DFT results

Within PET-OMat-S (machine-learned potential), monoclinic Co3 Ni2 Pd1 [P2/m] is found to have a mean atomic volume of 11.7 Å3/atom. orthorhombic Cd3 Hg1 S3 Se1 [Ima2] was studied in DFT-HSE06, where its mean atomic volume equals 26.5 Å3/atom. Within r2SCAN+rVV10, trigonal C2 N2 Nb3 Ru1 [P3m1] is found to have a mean atomic volume of 10.9 Å3/atom. Within DFT (LDA), tetragonal Ag1 In2 Sb1 [P4/mmm] is found to have a mean atomic volume of 22.9 Å3/atom. Within DFT-PBEsol, tetragonal As2 Mn1 Sr1 [I4/mmm] (at 1.5 GPa) is found to have a mean atomic volume of 20.9 Å3/atom. rhombohedral In1 Sn1 Te1 [R-3m] was studied in DFT (LDA), where its mean atomic volume equals 34.5 Å3/atom. Within rev-vdW-DF2, rhombohedral S1 Se1 V1 [R-3m] is found to have a mean atomic volume of 18.3 Å3/atom. Within DFT (LDA), rhombohedral In1 S1 Sc2 [R-3m] ([1-100] axis strained uniaxially by +1.5%) is found to have a mean atomic volume of 19.7 Å3/atom. orthorhombic Mo5 Ta6 W1 [Immm] was studied in HSEsol, where its mean atomic volume equals 16.2 Å3/atom. corundum-type V2O3 [R-3c] (at 6 GPa) was studied in DFT-r2SCAN, where its mean atomic volume equals 9.8 Å3/atom. In the lab, V2O3 (R-3c) at ambient pressure shows a volume of 9.86 Å³/atom (diffraction). cubic Ba1 Bi2 [Fd-3m] was studied in MACE-MPA-0 (machine-learned potential), where its mean atomic volume equals 37.4 Å3/atom. hexagonal Al3 Au1 Ni2 Y3 [P-62m] was studied in DFT-r2SCAN, where its mean atomic volume equals 19.0 Å3/atom. Pt2NiSi3 [R3m] was studied in PET-OMat-S (machine-learned potential), where its mean atomic volume equals 15.6 Å3/atom. Within rev-vdW-DF2, orthorhombic S2 Sc2 Te1 [Immm] is found to have a mean atomic volume of 24.7 Å3/atom. Within r2SCAN+D3(BJ), triclinic C14H10Al2Cl4O4 [P-1] is found to have a mean atomic volume of 13.0 Å3/atom. In the lab, it shows a volume of 13.42 Å³/atom (100 K, diffraction). Within DFT-r2SCAN, trigonal Al1 As1 In3 N3 [P3m1] is found to have a mean atomic volume of 16.8 Å3/atom.